Calculated properties

GGA-PBEsol gives WTeMo<sub>2</sub>O<sub>12</sub> [#8] a computed energy gap of 0.79 eV.

r2SCAN0 gives Ti<sub>2</sub>MgBaO<sub>6</sub> [#160] a computed energy gap of 5.09 eV.

GGA-PBEsol gives zinc-blende CdTe [F-43m] (+2.4% uniaxial strain along [001]) a computed energy gap of 0.62 eV. In the lab, unstrained CdTe (F-43m) shows a band gap of 1.56 eV (bulk).

r2SCAN+rVV10 predicts that TiNaS<sub>2</sub> [#166] (with the lattice vectors of NaCrS<sub>2</sub>) has a computed energy gap of 0.00 eV.

GGA-PBE predicts that VAlO3 [Pnma] has a computed energy gap of 0.40 eV.

r²SCAN predicts that SnGaC<sub>2</sub> [#166] (at 7.5 gigapascals) has a computed energy gap of 0.00 eV.

GGA-PBE gives beta-brass (ZnCu) [#221] (ε<sub>biax</sub> = -1.2% in the (110) plane) a computed energy gap of 0.00 eV. Experimentally, unstrained ZnCu (Pm-3m) has a band gap of 0 eV (metallic, no gap).

GW (G₀W₀@PBE) predicts that 3C-SiC (ε<sub>biax</sub> = +2% in the (111) plane) has a computed energy gap of 2.07 eV. Experiment gives unstrained SiC (3C, F-43m) a band gap of 2.3 eV (indirect).

PBE0@PBE predicts that SnGeS<sub>4</sub> [#82] has a computed energy gap of 3.77 eV.

GW (G₀W₀@PBE) gives SnSi<sub>3</sub>C<sub>4</sub> [#156] (ε<sub>biax</sub> = +2% in the (0001) plane) a computed energy gap of 1.90 eV.

vdW-DF-C09 predicts that CoPtCu2 [P4mm] has a computed energy gap of 0.00 eV.

GLLB-SC predicts that Ti<sub>2</sub>SrBaO<sub>6</sub> [#107] ([100] axis strained by +4.5%, remaining dimensions unchanged) has a computed energy gap of 3.73 eV. When Ti2SrBaO6 (alloy, Pm-3m) is measured, the band gap is 3.46 eV (film, optical absorption edge).

LDA predicts that SnHfPb<sub>2</sub>O<sub>6</sub> [#123] (with the lattice vectors of Pb<sub>2</sub>TiSnO<sub>6</sub>) has a computed energy gap of 2.47 eV.

GGA-PBEsol gives a sheet of HfTaSn₂S₈ a computed energy gap of 0.00 eV.

GLLB-SC gives VMgAsO<sub>6</sub> [#8] (at 3 gigapascals) a computed energy gap of 3.90 eV.

vdW-DF2 predicts that Rh2CdSn [Fm-3m] (at 7.5 GPa) has a computed energy gap of 0.00 eV.